DFT results

HISS gives Zn2Hg2SeTe3 (P3m1) ((10-10) plane strained biaxially by -0.8%) an average volume per atom of 29.8 A^3/atom.

DFT-LDA gives ZnCdHgO3 (P1) an E_f of -1.18 eV atom⁻¹.

hybrid DFT (HSE06) predicts that BaZnBiH (P3m1) has a mass density of 6.921 g cm⁻³, a mean nearest-neighbour (NN) spacing of 2.234 Å, a cell length a of 4.656 Å, a unit cell dimension c of 5.273 Å and an avg. 1NN shell distance (Zn site) of 1.718 Å.

rev-vdW-DF2 gives Mg2In2S3Te2 (P-3m1) an electron effective mass of 0.30 m_e.

HSE06+D3 gives Zr3S2Se4 (R3) (+2% uniaxial strain along [0001]) a minimum optical phonon frequency ω_min at the Γ point (imaginary modes negative) of 64.44 cm-1.

DFT (r2SCAN) predicts that Cd2Mn3SSe4 (R3m) (remark: not the ground state; without LO-TO splitting) has a maximum zone-center phonon frequency (no LO-TO splitting) of 309 cm-1.

HSEsol gives ordered Cd0.5Hg0.5S (I-42d) a computed direct gap E_g,dir of 1.090 eV.

HISS+SOC gives MoIrZn (P4mm) a computed band-gap energy of 0.00 eV.

DFT (r2SCAN) gives TlAsF4 (C2) a total (electronic + ionic) dielectric constant of 12.3.

hybrid DFT (HSE06) gives Lu6Al2O (Fm-3m) an average DOS within approximately ±0.2 eV of the Fermi level of 0.673 states/eV per atom, an isotropic shear modulus μ (Hill approximation) of 46.53 GPa, a VRH Young's modulus of 113.9 GPa, an elastic modulus C11 of 114.7 GPa, an elastic modulus C12 of 46.05 GPa and an elastic modulus C44 of 57.04 GPa.

BLYP predicts that chalcopyrite MgSiP2 (I-42d) (+2% uniaxial strain along [110]) has an elastic strain energy of 2.402 meV atom⁻¹ and a σ (uniaxial, tension positive) of 1.749 GPa.

GFN1-xTB (tight binding) predicts that Cu2ZnI4 (I-42m) (+1% uniaxial strain along [100]) has an average volume per atom of 32.9 A^3/atom.

DFT (r2SCAN) gives Ca2Pd3Ge (R-3m) an electrical resistivity at 300 K of 13.1 micro-ohm cm.

hybrid DFT (HSE06) predicts that Ag2CaPbCl6 (R3) has a computed band-gap energy of 4.42 eV.

hybrid DFT (HSE06) gives Pb2Zn3Se4Te (R3m) a computed direct gap E_g,dir of 1.247 eV.

PET-OMAD-S (machine-learned potential) predicts that alpha-Li2O has an average volume per atom of 8.0 A^3/atom. Measurements on it find a volume of 8.19 Å³/atom (diffraction).